DFT results

PBE+D3 gives ordered GaP0.5As0.5 (P3m1) (under biaxial strain of -3% in the (10-10) plane) a strain-induced change in total energy of 20.73 meV atom⁻¹ and an average in-plane normal stress (+ tensile, − compressive) of -5.174 GPa.

WC predicts that NiCu2Zn (P4/mmm) has a ΔE_f of -0.1 eV atom⁻¹.

LAK predicts that Ta3WN4 (Imm2) (+2% biaxial strain in the (010) plane) has an electronic DOS in a window of about ±0.2 eV centered on the Fermi energy of 0.255 states/eV per atom.

In experiments on unstrained ZrW2 (Fd-3m), the volume is 18.36 Å³/atom (diffraction). PW91 predicts that ZrW2 (Fd-3m) (under biaxial strain of -2.4% in the (001) plane) has a volume of 18 Å³ per atom.